Computed values

According to r2SCANh, Ba8Sr7CdTi16O48 (I4mm) has a computed E_gap of 3.12 eV.
At the GW (G0W0 from r2SCAN) level, tetragonal As₄BeGe₂Hg (No. 82) (start: r²SCAN) shows a computed E_gap of 0.82 eV.
According to GGA-PBEsol, cubic Co₄La₃Si₄ (No. 217) has a computed E_gap of 0.00 eV.
According to HSE, CdAsP (Pna21) has a computed E_gap of 1.97 eV.
According to HSE, orthorhombic CdFIO₃ (No. 19) has a computed E_gap of 5.43 eV.
At the HSE level, cubic CaNb₂O₆ (No. 200) shows a computed E_gap of 3.26 eV.
At the HSE level, trigonal In₂Mg₂Se₅ (No. 164) shows a computed E_gap of 1.45 eV.
At the HSE level, orthorhombic LiN₃Zr₂ (No. 63) shows a computed E_gap of 1.36 eV.
According to HSE, orthorhombic BaOSZn (No. 63) has a computed E_gap of 3.38 eV. In experiments on it, the optical gap is 3.9 eV (give or take 0.3, at an unstated temperature, by diffuse-reflectance spectroscopy).
At the r2SCANh level, trigonal Bi₃GaO₁₈Si₆ (No. 143) shows a computed E_gap of 4.40 eV.
According to r²SCAN, orthorhombic Cr₅Ti (No. 65) has a computed E_gap of 0.00 eV.
According to HSE, orthorhombic ordered Mg₀.₅Zn₀.₅S (No. 33) has a computed E_gap of 4.09 eV.
At the HSE level, monoclinic Ag₂HgSe₄Si (No. 7) shows a computed E_gap of 1.40 eV.
According to r2SCANh, HgZn3O4 (Pmn21) has a computed E_gap of 0.89 eV.
According to r²SCAN, Sc2SiS (I41/amd) has a computed E_gap of 0.00 eV.
According to HSE, orthorhombic LuRbS₃Zn (No. 63) has a computed E_gap of 3.69 eV.